icosahedral boron arsenide (B6As): theory against experiment

Bulk modulus: calculated: the RPA on the bulk modulus (on r2SCAN's orbitals) 191 GPa; r2SCAN+rVV10 193 GPa; r2SCAN meta-GGA 191 GPa; AFQMC on the volume (with the RPA's size correction and r2SCAN's curve) 195.4 GPa | expt.: 150 GPa (powder, 300 K, synchrotron X-ray diffraction in a diamond anvil cell)
Density: calculated: HSE06+D3 3.71 g/cm³; DFT (PBEsol) 3.61 g/cm³; r2SCAN+rVV10 3.61 g/cm³; DFT (PBE) 3.562 g/cm³; r2SCAN meta-GGA 3.59 g/cm³ | expt.: 3.59 g/cm³ (boron carbide type, rhombohedral, 300 K, pycnometric); 3.583 g/cm³ (boron carbide type, rhombohedral, 300 K, X-ray)
Lattice thermal conductivity at 300 K: calculated: Boltzmann equation in r2SCAN 139.2 W/(m K); PET-OMat-S (machine-learned potential) 108.9 W/(m K); Boltzmann equation in PET-MAD, on a structure that the potential relaxed and DFT didn't, by the Boltzmann equation in a learned potential 113.9 W/(m K); Boltzmann equation in the hybrid HSE06, by the Boltzmann equation in HSE06 152.8 W/(m K); PET-OMat-S+D3(BJ) (machine-learned potential) 119.5 W/(m K); PET-OMAD-S (machine-learned potential) 86.97 W/(m K); Boltzmann equation in the hybrid HSE06 152.9 W/(m K); r2SCAN meta-GGA 138.3 W/(m K); DFT (PBEsol) 132.1 W/(m K) | expt.: 1.2 W/(cm K), or 120 W/(m K) (thermal conductivity, boron carbide type, rhombohedral, 300 K, crystal orientation not reported)